DFT results

Compound; Symmetry; Case; Theory; Result; measured
rock salt lead selenide; Fm-3m; at 2 GPa; PBEsol; "G_VRH 31.81 GPa; Hill-averaged Young's modulus 81.55 GPa; C11 161.0 GPa; C12 12.95 GPa; C44 16.59 GPa; ν_VRH 0.282"; "PbSe (Fm-3m) at ambient pressure: shear modulus = 26.2 GPa (isotropic average of measured elastic constants), C44 = 15.9 GPa (300 K), Poisson's ratio = 0.27 (polycrystal); PbSe (cubic, Fm-3m) at ambient pressure: C11 = 117.8 GPa (single crystal, 298 K); PbSe (rock salt, Fm-3m) at ambient pressure: Young's modulus = 65.2 GPa (ultrasonic sound velocity), C12 = 19.8 GPa (195.8 K)"
ScGaN2; P3m1; -; PBEsol; "G_VRH 57.91 GPa; Hill-averaged Young's modulus 154.7 GPa; C11 257.6 GPa; C12 119.3 GPa; C13 118.8 GPa"; -